Simulation summary

When the (001) surface of BaTiO3 [P21/m] (12.6 Å film) is calculated with r2SCAN+rVV10+SOC, the E_vac − E_CBM is 1.23 eV. Experiment gives BaTiO3 (P4mm) an electron affinity of 3.82 eV.
When neutral Sn on the Ag site in Ag-Sn compound AgSn2 [I4/mmm, tetragonal] (27-atom supercell) is calculated with LDA, the DOS near E_F (about ±0.4 eV) is 0.396 states/eV per atom.
We ran PBEsol on MoRu [C2] and found that its formation energy from the elements is 0.07 eV/atom.
We ran optB86b-vdW on Al2BP2As [I-4m2] and found that its hole effective mass m_h* harmonically averaged over directions is 0.296 m₀.
When the Sr-Cu-Ga-Al compound SrCuGa2Al [I-4m2, tetragonal] is calculated with WC, the DOS near E_F (about ±0.2 eV) is 0.353 states/eV per atom.
We ran LDA on an Ag-on-Mg substitution (12-fold site) in Mg-Rh compound Mg2Rh [P-62m, hexagonal] (substitution level 1/18) (remark: doubtful: it includes the strain energy of another functional's geometry) and found that its substitution energy is 0.62 eV.
We ran r2SCAN on the (110) surface of Mo5Pt4 [I4/mmm] (5.9 Å film) and found that its specific surface energy is 2.23 J/m².
We ran PBEsol on a C-on-N substitution (site 2 of 4) in SnSi2N4 [Cc, monoclinic] (substitution level 1/16) (remark: doubtful) and found that its computed maximum bandgap in the neighbourhood of the Fermi energy is 0.835 eV.
When the (11-20) surface of calcium silver fluoride CaAgF3 [R3c, rhombohedral] (slab thickness = 5.9 Å) is calculated with HSE06, the E_vac − E_CBM is 2.59 eV.
We ran r2SCAN on the Ta-Rh compound Ta3Rh [Pm-3n, cubic] and found that its DOS near E_F (about ±0.4 eV) is 0.587 states/eV per atom.
We ran r2SCAN on Cu2ZnGeS2Te2 [P1, triclinic] and found that its lattice constant a is 5.651 Å, its unit cell dimension b is 5.646 Å, its lattice parameter c is 6.882 Å, its density is 5.386 g/cc, its mean nearest-neighbor separation is 2.368 Å and its mean interatomic distance between zinc and its 4 nearest neighbouring atoms is 2.514 Å.
We ran LDA on a neutral Sn interstitial in ScZrSnC [P-6m2] (32-atom cell, from the pure elements) (remark: doubtful: it includes the strain energy of another functional's geometry) and found that its energy of formation is 2.71 eV.
We ran DD-PBE0 on the neutral H vacancy in rubidium palladium hydride Rb2PdH6 [Fm-3m, cubic] (36-atom supercell) (remark: doubtful) and found that its computed maximum bandgap in the neighbourhood of the Fermi energy is 3.534 eV.
We ran LAK on a neutral O vacancy in IrO2 [P42/mnm] (24-atom cell, Ir-rich) (remark: doubtful: it includes the strain energy of another functional's geometry) and found that its energy of formation is 1.91 eV.
When the (010) surface of Rb2ZrCl4Br2 [C2/m, monoclinic] (slab thickness = 14.5 Å) is calculated with HSEsol, the E_vac − E_CBM is 3.35 eV.
When w-boron monoarsenide is calculated with GFN1-xTB (tight binding), the average volume per atom is 13.1 A^3/atom. Experimentally, BAs (F-43m) has a volume of 13.63 Å³/atom (diffraction).